Calculated properties

Calculations on tetragonal Bi2GeTe4 (space group I-4m2) with HSE06 yield a computed band-gap energy of 0.21 eV. Experimentally, Bi2GeTe4 (R-3m) has a band gap of 0.2 eV.

With r²SCAN, we obtain for cubic WYF6 (space group Fm-3m) ((001) in-plane biaxial strain of +1%) a computed band-gap energy of 0.00 eV.

Calculations on hexagonal AuTi4AsN2 (space group P-6m2) with LDA yield a computed band-gap energy of 0.00 eV.

Calculations on tetragonal In2Cd2AuRu (space group P4/mmm) with HSE06 yield a computed band-gap energy of 0.00 eV.